Calculated properties

Rb2BaPt2C8N8 (space group P4/mmm, no. 123) was studied in r2SCAN, where its B/G equals 2.79, its longitudinal wave speed cL equals 3.12 km s⁻¹, its speed of sound (transverse waves) equals 1.53 km s⁻¹, its vm equals 1.72 km s⁻¹, its Debye characteristic temperature equals 188 K and its minimum lattice thermal conductivity equals 0.46 W m⁻¹ K⁻¹.
VCeSrO4 (space group I4mm, no. 107) was studied in r2SCAN+U, where its number of electrons in occupied 2p states per O atom equals 5.0 and its O 2p-band center vs. VBM (occupied states) equals -4.07 eV.
Within r2SCAN shifted to the HSE06 gap, scandium sesquiselenide (Sc2Se3) (space group Immm, no. 71) is found to have a refractive index n (λ → ∞) of 2.82, an optical permittivity ε_opt of 7.95, a real part of the complex refractive index at 589 nm of 3.31, a long-wavelength Δn of 0.108, a birefringence (λ = 589 nm) of 0.330 and an energy at which direct absorption first reaches 1 per micrometre of 2.20 eV.
ZnBa2TeO6 (space group R-3m, no. 166) was studied in HSE06, where its theoretical band-gap energy equals 3.84 eV. Experiment gives it a band gap of 3.52 eV (12-layer polytype, powder, UV-visible absorption).
Within r2SCAN, CoFe3Nb2 (space group R-3m, no. 166) is found to have an E_form of -0.04 eV/atom.
Pt3PdTi2 (space group Cmmm, no. 65) was studied in r2SCAN, where its interband ε2 averaged over 800–2500 nm equals 39.
Within r2SCAN, Mg2Ca4Sr (space group Cmmm, no. 65) is found to have a reflectivity (450 nm) of 58 %, a reflectivity (550 nm) of 70 %, a reflectivity (633 nm) of 77 % and a reflectivity (650 nm) of 79 %.
Within r2SCAN+rVV10, SnCa2K3Cl9 (space group P-3m1, no. 164) is found to have a principal EFG component Vzz at the Ca site of 0.30 ×10²¹ V/m², a Ca quadrupolar asymmetry parameter ηQ of 0.00, an abs(CQ) for Ca of 0.299 MHz, a highest zero-field quadrupole resonance frequency of the Ca nuclei of 0.064 MHz, a principal EFG component Vzz at the Sn site of -2.64 ×10²¹ V/m² and a Sn quadrupolar asymmetry parameter ηQ of 0.00.
PtNiCl6 (space group P-31c, no. 163) was studied in r2SCAN+U+rVV10, where its paramagnetic Curie–Weiss temperature equals -5.5 K.
Within r2SCAN+rVV10, AgCsB2Br8 (space group P-3, no. 147) is found to have an E_form of -0.81 eV/atom.
Within r2SCAN, AlAuFe2 (space group I4/mmm, no. 139) is found to have a perceptual lightness L* of 80, a CIELAB red-green coordinate a* of 2, a CIE b* of 8 and a chroma in the CIE L*a*b* colour space of 8.
Within r2SCAN, Sr2CaSiO (space group P4/mmm) is found to have a principal EFG component Vzz at the Sr site of -6.91 ×10²¹ V/m², a Sr quadrupolar asymmetry parameter ηQ of 0.03, an abs(CQ) for Sr of 51.0 MHz, a highest zero-field quadrupole resonance frequency of the Sr nuclei of 8.50 MHz, a principal EFG component Vzz at the Ca site of -4.82 ×10²¹ V/m² and a Ca quadrupolar asymmetry parameter ηQ of 0.00.
Sn2Zn2K3Cs (space group Pm, no. 6) was studied in r2SCAN shifted to the HSE06 gap, where its theoretical blueshift of the absorption onset from the bandgap equals 0.22 eV, its energy at which direct absorption first reaches 10 per micrometre equals 1.74 eV, its α_dir(589 nm) equals 38 per μm and its theoretical maximum power conversion efficiency of a 0.5 μm thick solar cell from direct absorption equals 18.1 %.
AlZr3Mg (space group Cmcm, no. 63) was studied in r2SCAN, where its bare conduction-electron plasma energy Ep equals 2.25 eV, its minimum unscreened plasma energy over polarizations equals 1.62 eV, its energy of the lowest-lying plasmon equals 14.58 eV, its fraction of incident sunlight absorbed by an opaque specimen equals 42 %, its visible light transmittance of a 10 nm film equals 20 % and its hyperbolic bandwidth equals 0.00 eV.
MgMn6P6O24 (space group P1, no. 1) was studied in r2SCAN+U, where its shortest P–O distance equals 1.49 Å, its shortest Mn–O distance equals 1.86 Å and its shortest Mg–O distance equals 2.07 Å.
Rh7ScCa2As3 (space group I-4m2, no. 119) was studied in r2SCAN, where its E_form equals -0.79 eV/atom.
Within r2SCAN+U, NiCaO3 (space group I4/mcm, no. 140) is found to have a theoretical band-gap energy of 0.00 eV.
Co2TiScSb2 (space group Pmn21, no. 31) was studied in r2SCAN, where its μ_0M_s equals 0.051 T and its spin polarisation P(EF) equals -37 %.
Au2NiSr8 (space group C2/m, no. 12) was studied in r2SCAN, where its E_form equals -0.29 eV/atom.
ZnPbCs2Br6 (space group Fm-3m, no. 225) was studied in r2SCAN+rVV10, where its atomic volume equals 34.2 Å3/atom.
Within r2SCAN, Zn3Ba4Si5 (space group P-6m2, no. 187) is found to have an interband ε2 averaged over 800–2500 nm of 13.
BaMoRuP2 (space group I-4m2) was studied in r2SCAN, where its net magnetic moment μ equals 0.00 μB per atom.
Within r2SCAN+rVV10, C14H15NO3 (space group P21) is found to have an average electron effective mass of 11.00 mₑ.
BaCuScSe3 (space group Cmcm) was studied in r2SCAN, where its splitting of the top two valence bands equals 0.05 eV.
Cu4Zr7S16 (space group R3m) was studied in r2SCAN, where its average electron effective mass equals 0.41 mₑ.
RuCoNb (space group C2/m, no. 12) was studied in r2SCAN, where its average Bader charge of Nb equals 1.16 e, its average Bader charge of Co equals -0.37 e and its average Bader charge of Ru equals -0.80 e.
Zn5Pd5Ca2 (space group Pmmm, no. 47) was studied in r2SCAN, where its reflectivity (450 nm) equals 53 %, its reflectivity (550 nm) equals 61 %, its reflectivity (633 nm) equals 67 % and its reflectivity (650 nm) equals 68 %.
Within r2SCAN, Ir3La3Si (space group C2/m, no. 12) is found to have a La 5d contribution to N(EF) in states per eV per La atom of 0.48, a La 4f contribution to N(EF) in states per eV per La atom of 0.060, an Ir 5d contribution to N(EF) in states per eV per Ir atom of 0.27 and a Si 3p contribution to N(EF) in states per eV per Si atom of 0.40.
C6H7Br2N (space group P21/c, no. 14) was studied in r2SCAN + SOC, where its hole-band spin splitting equals 0.00 meV, its valence-band spin-splitting strength αv equals 0.00 eV Å, its spin splitting ΔCB equals 0.00 meV and its linear spin-splitting coefficient of the conduction band equals 0.00 eV Å.
Within r2SCAN+U, CrInF5 (space group Immm, no. 71) is found to have an atomic volume of 15.2 Å3/atom.
Within r2SCAN, W2CuBiO8 (space group P-1, no. 2) is found to have an E_above_hull of 28 meV atom⁻¹, a cohesive energy of 5.62 eV/atom, a calculated density of 7.98 g/cc and a ΔHf (incl. SOC) of -1.831 eV/atom.
Within r2SCAN, RhNa2Rb3F9 (space group P-3m1, no. 164) is found to have an n-type DOS effective mass of 23 mₑ, a Nc at 300 K of 2.7e+21 per cm³, a gap to the next-higher conduction band in the same spin channel of 2.26 eV, an effective mass of holes of 8.8 mₑ, a density of states effective mass of holes of 16 mₑ and an effective density of states at the valence band edge at 300 K of 1.6e+21 per cm³.